First-principles data

compound & space group & case & method & remark & highest phonon wavenumber at q = 0 (without LO–TO splitting) [cm-1] & experiment \\
\hline
CoPt$_{12}$Ni$_{3}$ & P4/mmm & - & EAM (force field) & without LO-TO splitting & 204 & - \\
Ba$_{2}$ScBiO$_{6}$ & R-3 & - & MACE-MPA-0 (machine-learned potential) & without LO-TO splitting & 677 & - \\
KHgBr$_{3}$ & Pm-3m & - & PET-MAD-S 1.6 (machine-learned potential) & without LO-TO splitting & 159 & - \\
Ca5Se4Te & I4/m & - & PET-OMAD-S+D3(BJ) (machine-learned potential) & without LO-TO splitting & 256 & - \\
β′-CuZn & - & biaxially strained by +1.5% in the (111) plane, cell otherwise fixed & GGA-PBEsol & without LO-TO splitting & 208 & - \\
WAu$_{7}$ & I4/mmm & - & EAM (force field) & doubtful: it relaxed to a cell whose proportions differ from the given one's by over 8%; without LO-TO splitting & 129 & - \\
MoPtSi & Cmmm & - & GGA-PBEsol & without LO-TO splitting & 325 & - \\
InB$_{4}$P$_{5}$ & R3m & - & PET-MAD-S 1.6 (machine-learned potential) & without LO-TO splitting & 810 & - \\
Sc$_{4}$CP$_{2}$ & I4/mmm & - & GGA-PBEsol & without LO-TO splitting & 671 & - \\
Zr2Pt3 & I4/mmm & - & PET-MAD-S 1.6 (machine-learned potential) & without LO-TO splitting & 207 & - \\
B$_{4}$P$_{2}$AsSb & P3m1 & - & PET-OMat-S (machine-learned potential) & without LO-TO splitting & 740 & - \\
GdLa$_{2}$O$_{4}$Cl & P4/mmm & - & GGA-PBEsol & without LO-TO splitting & 543 & - \\
La$_{2}$PdAl & P4/mmm & - & r²SCAN & doubtful: it relaxed to a cell whose proportions differ from the given one's by over 8%; without LO-TO splitting & 235 & - \\
KBaP & F-43m & - & DFT-LDA & without LO-TO splitting & 187 & - \\
Nb$_{4}$CoPt$_{3}$Al$_{4}$ & Pm & - & MACE-MPA-0 (machine-learned potential) & without LO-TO splitting & 388 & - \\
Cu$_{2}$In$_{3}$Sb$_{2}$ & C2/m & - & PET-MAD-S 1.6 (machine-learned potential) & without LO-TO splitting & 165 & - \\
KCuPS$_{4}$ & I-4 & - & PET-OMat-S (machine-learned potential) & without LO-TO splitting & 482 & - \\
silver indium diselenide & P4$_{2}$/m & - & GGA-PBEsol & doubtful: it relaxed to a cell whose proportions differ from the given one's by over 8%; without LO-TO splitting & 246 & AgInSe2 (I-42d): highest zone-centre phonon 219 cm⁻¹ (single crystal, polarised far-infrared reflectivity at room temperature) \\
VMoNi12In2 & I4/mmm & - & PET-OMat-S (machine-learned potential) & without LO-TO splitting & 277 & - \\
Ca$_{2}$ZrO$_{2}$Se$_{2}$ & I4/mmm & - & SevenNet-0 (machine-learned potential) & without LO-TO splitting & 445 & - \\
RbInBiH & P3m1 & - & DFT-LDA & without LO-TO splitting & 1407 & - \\
Ag2Si3 & P63/mmc & - & PET-OMAD-S (machine-learned potential) & without LO-TO splitting & 423 & - \\
Mg$_{2}$Ga$_{2}$O$_{2}$Se$_{3}$ & P-3m1 & - & SevenNet-l3i5+D3(BJ) (machine-learned potential) & without LO-TO splitting & 650 & - \\
mercury(I) fluoride & I4/mmm & - & optPBE-vdW & without LO-TO splitting & 322 & - \\
Ge3Si3N8 & R3 & +0.75% biaxial strain in the (0001) plane & GGA-PBEsol & without LO-TO splitting & 892 & - \\
LaLu$_{5}$IrSe$_{2}$ & Amm2 & - & PET-MAD-S 1.6 (machine-learned potential) & doubtful: it relaxed to a cell whose proportions differ from the given one's by over 8%; without LO-TO splitting & 156 & - \\
Nb$_{4}$Ru$_{3}$PtSi$_{8}$ & I-42m & - & PET-OMat-S (machine-learned potential) & without LO-TO splitting & 370 & - \\
NbTa$_{2}$SiC$_{4}$ & P3m1 & - & HSE & without LO-TO splitting & 757 & - \\
Ga$_{2}$AlN$_{2}$P & Imm2 & - & MACE-MPA-0 (machine-learned potential) & without LO-TO splitting & 536 & - \\
Mn2AgSnSe4 & I-42m & - & MACE-MPA-0 (machine-learned potential) & without LO-TO splitting & 184 & - \\
Zr$_{6}$AuBi$_{2}$ & P-62m & - & r²SCAN & without LO-TO splitting & 203 & - \\
RuCo & Pmma & - & PET-OMat-S (machine-learned potential) & without LO-TO splitting & 254 & - \\